At the MACE-MPA-0 (machine-learned potential) level, Ti$_{4}$PdCu (space group Cmmm, no. 65) shows a ΔH$_{f}$ of -0.29 eV per atom.
According to HSE06, Au2NiGa (space group I4/mmm) has a calculated band-gap energy of 0.00 eV.
At the LDA level, PtPdNiGa (space group Pmmm) shows a net magnetization of 0.09 μB/atom.
At the RPA@PBEsol level, Ni$_{2}$MnFe (space group P4/mmm, no. 123) (1 + 1 superlattice) (remark: not the ground state; doubtful: it includes the strain energy of another functional's geometry) shows a ΔH$_{f}$ of 0.03 eV per atom.
According to PET-OMat-S (machine-learned potential), SnPbMg$_{2}$Se$_{2}$Te$_{2}$ (space group P3m1, no. 156) (2 + 2 superlattice) has a ΔH$_{f}$ of -0.67 eV per atom.
At the PET-OMAD-S (machine-learned potential) level, ordered CaAlGaSn$_{0.5}$Ge$_{0.5}$ (space group Cmm2, no. 35) (2 + 2 superlattice) shows an average volume per atom of 20.3 Å3/atom.
According to r2SCAN, W$_{2}$Pd$_{4}$CdAu (space group R-3m, no. 166) (2 + 2 superlattice) has an average volume per atom of 15.9 Å3/atom.
At the LDA level, CuAu-ordered copper indium disulfide shows a calculated band-gap energy of 0.00 eV. In experiments on CuInS2 (chalcopyrite, I-42d), the band gap is 1.54 eV (298 K).
At the r2SCAN level, NbMoW$_{6}$ (space group Pmmn, no. 59) (2 + 2 superlattice) shows a D(E) averaged from about 0.4 eV below to about 0.4 eV above E$_{F}$ of 0.420 states/eV per atom.
At the PBEsol level, Ti8CoIr (space group P21/m) (2 + 2 superlattice) shows a ΔH$_{f}$ of -0.31 eV per atom.
At the MACE-MPA-0 (machine-learned potential) level, MnO4W (space group Cmcm, orthorhombic) (remark: not the ground state) shows an average volume per atom of 15.8 Å3/atom. As measured, MnO4W (P2/c) has a volume of 11.58 Å³/atom (diffraction).
At the PBEsol level, LiLuPdSi (space group F-43m, no. 216) shows a bulk modulus of 111 GPa.
According to PET-MAD-S 1.6 (machine-learned potential), Zr$_{6}$GeBi$_{2}$ (space group P-6, no. 174) has a stiffness matrix element C44 of 57.33 GPa, a polycrystalline Poisson's ratio ν (Hill average) of 0.326, an isotropic aggregate V$_{P}$ of 4.374 km/s, a polycrystalline transverse sound velocity of 2.224 km/s and a Debye temperature from elastic constants of 261.0 K.
At the MACE-MPA-0 (machine-learned potential) level, La$_{2}$FeIrPd$_{2}$Sb$_{4}$ (space group P4mm, no. 99) (1 + 1 superlattice) shows an average volume per atom of 22.0 Å3/atom.
According to PBEsol+DMFT, TiGeO$_{4}$ (space group I4$_{1}$/a, no. 88) has a max. long-lived d moment (PM state) of 0.000 Bohr magnetons and a largest instantaneous d-shell magnetic moment of 1.154 Bohr magnetons.
At the PBEsol level, Mn$_{10}$FeCo (space group Cmmm, no. 65) (1 + 1 superlattice) (remark: doubtful) shows a net magnetization of 0.00 μB/atom.
At the rMS-RPBEl level, VCoNiSi$_{3}$ (space group R3m, no. 160) shows a calculated band-gap energy of 0.45 eV.
At the PBEsol level, USTe (space group P4/nmm) shows a ΔH$_{f}$ of -0.99 eV per atom.
According to HSE06, Mg$_{2}$YSiGe (space group Cmmm, no. 65) (1 + 1 superlattice) (remark: doubtful: it includes the strain energy of another functional's geometry) has a ΔH$_{f}$ of -0.44 eV per atom.
According to r2SCAN, K2Ga2O2TeS (space group Pmm2) (2 + 2 superlattice) has an average volume per atom of 23.0 Å3/atom.
At the HSE06 level, SnGeSi6 (space group I-4) (3 + 3 superlattice) shows a calculated density of 3.410 g/cc, an average nearest-neighbor distance ⟨d$_{NN}$⟩ of 2.390 angstrom, an a-axis lattice constant of 5.600 angstrom, a c of 33.52 angstrom, a mean bond length at the Ge site for 4-fold coordination of 2.430 angstrom and a mean bond length at the Sn site for 4-fold coordination of 2.556 angstrom.
At the HISS level, FeReAu$_{2}$Ga$_{4}$ (space group Pmm2, no. 25) (1 + 1 superlattice) shows a calculated band-gap energy of 0.00 eV.
At the PET-OMat-S (machine-learned potential) level, MnCoPt$_{2}$ (space group P4/mmm, no. 123) (remark: not the ground state) shows an average volume per atom of 13.8 Å3/atom.
At the r2SCAN level, Cd3Zn3SeSTe4 (space group P1, #1) (2/2 superlattice) shows a calculated density of 5.505 g/cc, an average nearest-neighbor distance ⟨d$_{NN}$⟩ of 2.573 angstrom, an a-axis lattice constant of 7.554 angstrom, a b-axis length of 8.691 angstrom, a c of 10.61 angstrom and a mean bond length at the S site for 4-fold coordination of 2.527 angstrom.
At the PBEsol level, ordered CrCoAl$_{0.5}$Ga$_{0.5}$ (space group Aem2, no. 39) (2 + 2 superlattice) shows a calculated density of 7.672 g/cc, an average nearest-neighbor distance ⟨d$_{NN}$⟩ of 2.419 angstrom, an a-axis lattice constant of 7.420 angstrom, a b-axis length of 3.709 angstrom, a c of 10.02 angstrom and a mean bond length at the Al site for 12-fold coordination of 2.575 angstrom.
At the MACE-MPA-0 (machine-learned potential) level, CsAuSeS (space group P2/m, no. 10) (4 + 4 superlattice) shows a G$_{Hill}$ of 7.57 GPa, a Hill-averaged Young's modulus of 20.06 GPa, a polycrystalline Poisson's ratio ν (Hill average) of 0.324, an isotropic aggregate V$_{P}$ of 2.306 km/s, a polycrystalline transverse sound velocity of 1.176 km/s and a Debye temperature from elastic constants of 121.8 K.
According to r2SCAN-L, YLu (space group P-3m1, no. 164) (2 + 2 superlattice) (remark: doubtful: it includes the strain energy of another functional's geometry) has a ΔH$_{f}$ of 0.01 eV per atom.
According to HSE12, an ultrathin sheet of LaFI$_{2}$ (two layers, turned 180°, I over La) has a VBM depth below vacuum of 7.37 eV.
According to r2SCAN, ZrPdPtSi$_{2}$ (space group I-4m2, no. 119) has a calculated band-gap energy of 0.00 eV.
At the PBEsol level, LaGaTeSe (space group Pm, no. 6) (4 + 4 superlattice) shows an optical transition energy (median) of 3.152 eV.
At the rev-vdW-DF2 level, Ba2Cu2BiAs (space group P-6m2) (1 + 1 superlattice) shows a D(E) averaged from about 0.4 eV below to about 0.4 eV above E$_{F}$ of 0.286 states/eV per atom.
According to PBEsol, Zr$_{2}$SnPt (space group C2/m, no. 12) (2 + 2 superlattice) has a D(E) averaged from about 0.4 eV below to about 0.4 eV above E$_{F}$ of 0.715 states/eV per atom, a G$_{Hill}$ of 42.35 GPa, a Hill-averaged Young's modulus of 114.3 GPa, a polycrystalline Poisson's ratio ν (Hill average) of 0.350, an isotropic aggregate V$_{P}$ of 4.297 km/s and a polycrystalline transverse sound velocity of 2.065 km/s.